crystal; symmetry; system; measured; functional; result
MoTl2F5; No. 62; -; -; r2SCAN+U; "mass per unit volume 7.05 g/cc; formation energy with respect to competing phases -43 meV per atom"
GaZnCo; No. 47; j: 0.2, double counting: fixed, bands: pbesol, kelvin: 600; -; PBEsol+DMFT at 600 K with J = 0.2 eV and a fixed double counting; magnetic-ion contribution to the states at the poorer edge of the DMFT gap (0 if there is no gap or a wide band sets it) 0.00 %
SbB3O6; No. 5; -; -; diffusion Monte Carlo on cohesion (with LDA's fixed nodes, against r2SCAN); change in cohesive energy on going from DFT to diffusion QMC -0.02 eV atom⁻¹
GaMg2CuS4; No. 82; -; -; r2SCAN meta-GGA; net magnetization 0.00 μ_B/atom
FeAl; P4/mmm; -; -; r2SCAN+DMFT at 600 K with a fixed double counting; magnetic-ion contribution to the states at the poorer edge of the DMFT gap (0 if there is no gap or a wide band sets it) 0.00 %
Au2Rb3Br; No. 123; -; -; r2SCAN meta-GGA; formation enthalpy -0.85 eV atom⁻¹
Cd3Se2S(11-20) surface; No. 156; -; -; r2SCAN+rVV10; surface energy σ 0.49 J/m²
Fe2MnB4; No. 71; -; -; r2SCAN meta-GGA; "maximum magnetic moment on an individual atom 2.41 Bohr magnetons; Js 0.00 T; unsigned degree of spin polarisation at EF 0.00 %; energy by which FM order is favored over the best competing order -34 meV per magnetic atom"
Ga2SnBi2; C2/m; -; -; r2SCAN+rVV10; average volume per atom 26.6 A^3/atom
PdCo2Ta; No. 166; -; -; r2SCAN meta-GGA; net magnetization 0.00 μ_B/atom
Ba3NiO4; R-3; (10-14) surface; -; r2SCAN+U; surface energy σ 0.67 J/m²
CoSn-type SnFe(20-21) surface; -; -; SnFe (hexagonal kagome (alternating Fe3Sn and Sn2 layers), P6/mmm): work function = 4.1 eV (film, (0001) face, secondary electron cut-off photoemission); r2SCAN meta-GGA; E_vac − EF 4.24 eV
LiTaO2; P63/mmc; -; -; G0W0@r2SCAN; calculated minimum direct gap minus fundamental gap from G0W0, excluding exciton binding 0.00 eV
TaHfN; No. 129; -; -; r2SCAN meta-GGA; "G-modulus 124 GPa; Young's modulus E 317 GPa"
Fe3Mn; No. 123; -; -; r2SCAN meta-GGA; "maximum magnetic moment on an individual atom 3.18 Bohr magnetons; Js 0.00 T; unsigned degree of spin polarisation at EF 0.00 %; energy by which FM order is favored over the best competing order -42 meV per magnetic atom"
InGdO3; No. 185; -; -; HSE06 hybrid DFT; calculated band gap 3.47 eV